First-principles data

With r2SCAN, we obtain for Hf3Ti2In (Cmmm) (remark: without LO-TO splitting) a highest-frequency Γ mode without LO–TO splitting of 232 cm^-1.

Calculations on HfNbSi₂O₇ (C2) with r2SCAN yield a minimum optical phonon frequency ω_min at the Γ point (imaginary modes negative) of 131.0 cm^-1.

With LDA, we obtain for V₄C₂SSe (P6̄m2) a formation enthalpy of -0.8 eV atom⁻¹.

With HSE06, we obtain for RuCoNiAl₃ (P4mm) a density of electronic states g(E) within roughly 0.2 eV on either side of the Fermi level of 0.197 states/eV per atom, a Voigt–Reuss–Hill shear modulus of 126.4 GPa, a VRH Young's modulus of 311.5 GPa, an elastic stiffness constant C11 of 349.5 GPa, an elastic stiffness constant C12 of 117.9 GPa and an elastic stiffness constant C13 of 109.4 GPa.

With r2SCAN, we obtain for Ta₂RhRu (P4/mmm) (in the unit cell of Ta₂RhCo) a basal-plane ρλ of 5.362 10⁻¹⁶ Ω m² and a product of resistivity and electron mean free path along the c direction of 8.391 10⁻¹⁶ Ω m².

Calculations on vacancy-ordered double perovskite Rb₂SnCl₆ (ε_[001] = -2%, uniaxial) with r²SCAN+D3(BJ) yield a total (electronic + ionic) dielectric constant of 6.

Calculations on Sc₃CuNi₂ (P4/mmm) with vdW-DF yield a formation enthalpy of -0.4 eV atom⁻¹.

With SevenNet-l3i5 (machine-learned potential), we obtain for AgBTeSe (I2₁2₁2₁) a Γ-point frequency of the computational cell's topmost phonon branch of 534.5 cm^-1.

Calculations on ZnGeP₂ (P4̄m2) (biaxially strained by +3% in the (001) plane) with PET-MAD-S 1.6 (machine-learned potential) yield an energy difference ΔE with respect to the unstrained lattice of 12.98 meV atom⁻¹ and a mean in-plane stress (negative in compression) of 3.398 GPa.

Calculations on ScAg2Ga (P4/mmm) with PET-OMAD-S (machine-learned potential) yield an elastic stiffness constant C44 of 14.51 GPa and a VRH Poisson's ratio of 0.420.

With rev-vdW-DF2, we obtain for Pt₃TeS₅ (Cm) (ε_[010] = +3%, uniaxial) a density of electronic states g(E) within roughly 0.2 eV on either side of the Fermi level of 0.143 states/eV per atom.

Calculations on PbHfO₃ (R3m) with MACE-MPA-0 (machine-learned potential) yield a volume per atom of 15 Å^3/atom. In the lab, PbHfO3 (Pbam) shows a volume of 14.12 Å³/atom (diffraction).

With r²SCAN-L, we obtain for CuSc2O (R3m) (+3% biaxial strain in the (0001) plane) a volume per atom of 15 Å^3/atom.

With PBEsol, we obtain for MoRu2IrAl2 (I4mm) (remark: doubtful) an E_mix (ref. MoIr₃Al₂ and MoRu₃Al₂, both P4/mmm) of -20.38 meV atom⁻¹.

With EV93, we obtain for alpha-Ga₂O₃ a calculated electronic band gap of 3.1 eV. In experiments on Ga2O3 (R-3c), the band gap is 5.1 eV (α, corundum).

With r2SCAN, we obtain for La₂Al₂O₂Se₃S (Pmc2₁) a calculated Eg^dir of 1.951 eV.

With PBEsol, we obtain for Y₆SnSiC₂ (Fm3̄m) a volume per atom of 22 Å^3/atom.

Calculations on KRbTe (F-43m) with PBEsol yield a VRH Poisson's ratio of 0.302, a vL (polycrystal) of 2.696 km/s, an isotropic aggregate VS of 1.435 km/s and a θD from elastic constants of 132.1 K.

Calculations on AgAlSe2 (P3m1) (+1.5% uniaxial strain along [1-100], other dimensions held) with HSE06 yield a calculated Eg^dir of 1.966 eV, an energy difference ΔE with respect to the unstrained lattice of 1.540 meV atom⁻¹ and a uniaxial stress (+ tensile, − compressive) of 1.443 GPa. Experiment gives unstrained AgAlSe2 (chalcopyrite, I-42d) a band gap of 2.55 eV.

Calculations on LaScAl₂ (Fm3̄m) with r2SCAN yield a volume per atom of 23 Å^3/atom.

With Stillinger-Weber (force field), we obtain for Hg₃ZnSTe₃ (R3m) (biaxially strained by -1.2% in the (112̄0) plane) (remark: without LO-TO splitting) a highest-frequency Γ mode without LO–TO splitting of 386 cm^-1.

With r2SCAN, we obtain for Al₂InGa₂As₅ (Cm) a density of 4.754 g/cm³, a mean NN distance of 2.470 Å, an a of 21.17 Å, a unit-cell parameter b of 4.070 Å, a lattice constant c of 5.754 Å and a β (conventional cell) of 105.8 °.

Calculations on SrCdSSe (R3m) with r2SCAN yield a CBM effective mass of 0.19 m0.

Calculations on LaYCN₂O₂ (P3m1) (under an applied pressure of 20 GPa) with r2SCAN yield a volume per atom of 13 Å^3/atom.

With rigid-ion Morse (force field), we obtain for Al₄TiO₈ (C2/m) a volume per atom of 10 Å^3/atom.

Calculations on CdPb₄SSe₄ (I4̄m2) with r²SCAN+rVV10 yield a formation enthalpy of -0.4 eV atom⁻¹.

With PET-OMat-S (machine-learned potential), we obtain for ZrRhAu₂ (P4/mmm) a formation enthalpy of -0.5 eV atom⁻¹.

Calculations on InGa₂AlSb₄ (I4̄) with PET-OMat-S (machine-learned potential) yield a volume per atom of 32 Å^3/atom.

With TASK, we obtain for LiIrSe₂ (P3̄m1) a hole effective mass mh* harmonically averaged over directions of 0.682 m0.

With r2SCAN, we obtain for In4Al2NAs5 (Pm) (on the lattice of In4Al2NP5) a minimum optical phonon frequency ω_min at the Γ point (imaginary modes negative) of 29.97 cm^-1.

Calculations on Cd₃Mg₂SeTe₄ (I4̄m2) with CAM-B3LYP yield a calculated Eg^dir of 4.295 eV.

With r2SCAN, we obtain for Zn₄SeS₂Te (Cm) (ε_[100] = +3.6%, uniaxial) an energy difference ΔE with respect to the unstrained lattice of 7.265 meV atom⁻¹ and a uniaxial stress (+ tensile, − compressive) of 2.901 GPa.